Calculated properties

According to PBE+D3(BJ), BiSbS<sub>2</sub> (space group P3m1) has a crystal density of 6.284 g/cm^3, an average nearest-neighbor distance of 2.779 angstrom, an a of 3.984 angstrom, a c lattice constant of 22.77 angstrom and a S-site bond distance averaged over the first neighbor shell of 2.828 angstrom. According to PBEsol, IrNiSi<sub>4</sub> (iridium nickel silicide) (space group R-3m) has a crystal density of 7.097 g/cm^3, an average nearest-neighbor distance of 2.363 angstrom, an a of 3.916 angstrom, a c lattice constant of 19.20 angstrom and an average of the 8 shortest interatomic distances from the Ir site of 2.430 angstrom. According to r2SCAN, In4GaNSb4 (space group Cm) has a crystal density of 5.920 g/cm^3, an average nearest-neighbor distance of 2.506 angstrom, an a of 14.34 angstrom, a cell length b of 4.369 angstrom, a c lattice constant of 10.63 angstrom and a conventional unit cell angle β of 119.8 deg. At the r2SCAN level, InCdS<sub>2</sub>Br (space group C2/m) shows a crystal density of 5.045 g/cm^3, an average nearest-neighbor distance of 2.640 angstrom, an a of 12.99 angstrom, a cell length b of 3.845 angstrom, a c lattice constant of 10.67 angstrom and a conventional unit cell angle β of 113.4 deg. At the PBEsol level, ordered Hf<sub>0.8</sub>Ti<sub>0.2</sub>N (space group R-3m) shows a crystal density of 12.57 g/cm^3, an average nearest-neighbor distance of 2.215 angstrom, an a of 3.149 angstrom and an average of the 6 shortest interatomic distances from the Hf site of 2.236 angstrom. According to PBEsol, Ti<sub>3</sub>N<sub>2</sub>O<sub>3</sub> (space group Cmc2<sub>1</sub>) has a crystal density of 4.013 g/cm^3, an average nearest-neighbor distance of 1.920 angstrom, an a of 3.737 angstrom, a cell length b of 9.812 angstrom, a c lattice constant of 9.915 angstrom and a Ti-site bond distance averaged over the first neighbor shell of 1.982 angstrom. At the rVV10 level, rock-salt SnS (space group Fm-3m) shows a crystal density of 4.899 g/cm^3, an average nearest-neighbor distance of 2.945 angstrom, an a of 5.891 angstrom and a d<sub>min</sub>(Sn–any atom) of 2.945 angstrom. Experimentally, it has a = 5.8 Å (NaCl type, 298 K). Experimentally, SnS (orthorhombic, Pnma) has a density of 5.08 g/cm³. According to PBE, ordered MnSe<sub>0.5</sub>Te<sub>0.5</sub> (space group P-6m2) (remark: not the ground state) has a crystal density of 6.212 g/cm^3, an average nearest-neighbor distance of 2.738 angstrom, an a of 3.997 angstrom, a c lattice constant of 6.113 angstrom and an average of the 8 shortest interatomic distances from the Mn site of 2.841 angstrom. According to PBEsol, ordered GaTe<sub>0.5</sub>S<sub>0.5</sub> (space group R-3m) has a crystal density of 5.965 g/cm^3, an average nearest-neighbor distance of 2.706 angstrom, an a of 3.891 angstrom, a c lattice constant of 19.05 angstrom and an average of the 6 shortest interatomic distances from the Ga site of 2.754 angstrom. At the PBE level, Ta<sub>3</sub>Se<sub>2</sub> (tantalum selenide) (space group Aem2) shows a crystal density of 9.603 g/cm^3, an average nearest-neighbor distance of 2.599 angstrom, an a of 7.608 angstrom, a cell length b of 22.47 angstrom, a c lattice constant of 5.671 angstrom and a Se-site bond distance averaged over the first neighbor shell of 2.627 angstrom. At the r2SCAN level, Zr<sub>2</sub>MoN<sub>3</sub> (zirconium molybdenum nitride) (space group P-3m1) shows a crystal density of 7.779 g/cm^3, an average nearest-neighbor distance of 2.238 angstrom, an a of 3.225 angstrom, a c lattice constant of 7.594 angstrom and an average of the 6 shortest interatomic distances from the Zr site of 2.267 angstrom. At the PBE level, AuLi<sub>5</sub>Cl<sub>6</sub> (gold lithium chloride) (space group R3) shows a crystal density of 2.811 g/cm^3, an average nearest-neighbor distance of 2.395 angstrom, an a of 6.838 angstrom, a c lattice constant of 19.45 angstrom and an average of the 4 shortest interatomic distances from the Li site of 2.394 angstrom. At the PBE+D3(BJ) level, Bi2Te3-type In<sub>2</sub>Te<sub>3</sub> shows a crystal density of 6.785 g/cm^3, an average nearest-neighbor distance of 2.951 angstrom, an a of 4.286 angstrom, a c lattice constant of 28.27 angstrom and a d<sub>min</sub>(In–any atom) of 2.906 angstrom. As measured, it has a = 4.27, c = 29.65 Å (tetradymite type, high-pressure phase). As measured, In2Te3 (sphalerite, F-43m) has a density of 5.8 g/cm³ (high-temperature form). At the LDA level, Ta<sub>2</sub>WN<sub>3</sub> (tantalum tungsten nitride) (space group P-6) shows a crystal density of 14.99 g/cm^3, an average nearest-neighbor distance of 2.054 angstrom, an a of 5.120 angstrom, a c lattice constant of 2.868 angstrom and an average of the 6 shortest interatomic distances from the W site of 2.122 angstrom. According to PBEsol, HfZr<sub>2</sub>VSe<sub>8</sub> (hafnium zirconium vanadium selenide) (space group Amm2) has a crystal density of 5.770 g/cm^3, an average nearest-neighbor distance of 2.533 angstrom, an a of 5.267 angstrom, a cell length b of 7.295 angstrom, a c lattice constant of 15.63 angstrom and an average of the 2 shortest interatomic distances from the Se site of 2.580 angstrom. According to LDA, TiSiN<sub>2</sub>O (space group Cc) has a crystal density of 2.872 g/cm^3, an average nearest-neighbor distance of 1.702 angstrom, an a of 9.497 angstrom, a cell length b of 5.774 angstrom, a c lattice constant of 5.059 angstrom and a conventional unit cell angle β of 90.15 deg. According to PBE, InAuS (indium gold sulfide) (space group Cmme) has a crystal density of 6.063 g/cm^3, an average nearest-neighbor distance of 2.505 angstrom and a cell length b of 10.43 angstrom. According to PBE, Ru<sub>3</sub>Cu<sub>3</sub>Al<sub>2</sub> intermetallic (space group R-3m) has a crystal density of 8.438 g/cm^3, an average nearest-neighbor distance of 2.570 angstrom, an a of 4.252 angstrom, a c lattice constant of 20.66 angstrom and a Ru-site bond distance averaged over the first neighbor shell of 2.734 angstrom. At the PBEsol level, TaHfCN (space group P3m1) shows a crystal density of 13.87 g/cm^3, an average nearest-neighbor distance of 2.251 angstrom, an a of 3.047 angstrom, a c lattice constant of 5.738 angstrom and an average of the 6 shortest interatomic distances from the Ta site of 2.240 angstrom. At the PBEsol level, MgCo<sub>6</sub>Sn<sub>6</sub> intermetallic (space group P6/mmm) shows a crystal density of 8.947 g/cm^3, an average nearest-neighbor distance of 2.615 angstrom, an a of 5.287 angstrom, a c lattice constant of 8.358 angstrom and a Sn-site bond distance averaged over the first neighbor shell of 2.651 angstrom. According to PBEsol, TaScNO (space group P-6m2) has a crystal density of 9.889 g/cm^3, an average nearest-neighbor distance of 2.200 angstrom, an a of 3.029 angstrom, a c lattice constant of 10.81 angstrom and an average of the 6 shortest interatomic distances from the N site of 2.181 angstrom. According to PBEsol, SrAu<sub>5</sub> intermetallic (space group P6/mmm) has a crystal density of 14.36 g/cm^3 and an a of 5.585 angstrom. Experimentally, it has a = 5.627, c = 4.616 Å (diffraction). According to PBE, K<sub>2</sub>AgCoF<sub>6</sub> (potassium silver cobalt fluoride) (space group Fm-3m) has a crystal density of 3.798 g/cm^3, an average nearest-neighbor distance of 2.208 angstrom, an a of 8.563 angstrom and an average of the 6 shortest interatomic distances from the Co site of 1.956 angstrom. According to PBE, Ir<sub>6</sub>MoSi<sub>6</sub> (iridium molybdenum silicide) (space group P6/mmm) has a crystal density of 12.27 g/cm^3, an average nearest-neighbor distance of 2.474 angstrom, an a of 5.390 angstrom, a c lattice constant of 7.622 angstrom and an average of the 10 shortest interatomic distances from the Ir site of 2.617 angstrom. According to PBEsol, Al<sub>3</sub>In<sub>2</sub>NSb<sub>4</sub> (space group R3m) has a crystal density of 4.946 g/cm^3, an average nearest-neighbor distance of 2.498 angstrom, an a of 4.237 angstrom, a c lattice constant of 52.57 angstrom and an average of the 4 shortest interatomic distances from the Sb site of 2.697 angstrom. According to r2SCAN+D3(BJ), moschelite (HgI) has a crystal density of 7.576 g/cm^3, an average nearest-neighbor distance of 2.697 angstrom, an a of 4.939 angstrom, a c lattice constant of 11.77 angstrom and an I-site bond distance averaged over the first neighbor shell of 2.767 angstrom. As measured, it has a density of 7.7 g/cm³ (tetragonal, X-ray density) and a = 4.897, c = 11.649 Å (single crystal, 150 K, single-crystal X-ray diffraction). At the PBE level, C<sub>3</sub>Si<sub>5</sub> (space group R3m) shows a crystal density of 2.965 g/cm^3, an average nearest-neighbor distance of 1.939 angstrom, an a of 3.133 angstrom, a c lattice constant of 34.88 angstrom and an average of the 4 shortest interatomic distances from the C site of 1.868 angstrom. According to r2SCAN, In<sub>4</sub>PO<sub>4</sub>I (space group C2/m) has a crystal density of 5.981 g/cm^3, an average nearest-neighbor distance of 2.260 angstrom, an a of 12.94 angstrom, a cell length b of 3.707 angstrom, a c lattice constant of 8.255 angstrom and a conventional unit cell angle β of 107.3 deg. At the PBEsol level, TaVO<sub>4</sub> (tantalum vanadium oxide) (space group Cmmm) (remark: not the ground state) shows a crystal density of 7.590 g/cm^3, an average nearest-neighbor distance of 1.980 angstrom, an a of 6.510 angstrom, a cell length b of 6.604 angstrom, a c lattice constant of 3.012 angstrom and an average of the 6 shortest interatomic distances from the Ta site of 1.986 angstrom. According to r2SCAN, Sc2Ga2AlN5 (space group C2/m) has a crystal density of 5.369 g/cm^3, an average nearest-neighbor distance of 2.066 angstrom, an a of 10.12 angstrom, a cell length b of 3.083 angstrom, a c lattice constant of 7.488 angstrom and a conventional unit cell angle β of 120.3 deg. According to PBEsol, GeHf<sub>5</sub>N<sub>8</sub> (space group Pm) has a crystal density of 8.510 g/cm^3, an average nearest-neighbor distance of 1.992 angstrom, an a of 7.977 angstrom, a cell length b of 3.470 angstrom, a c lattice constant of 8.480 angstrom and a conventional unit cell angle β of 116.4 deg. At the r2SCAN level, SiGa (space group P6<sub>3</sub>mc) shows a crystal density of 3.831 g/cm^3, an average nearest-neighbor distance of 2.369 angstrom, an a of 3.714 angstrom and a d<sub>min</sub>(Ga–any atom) of 2.369 angstrom.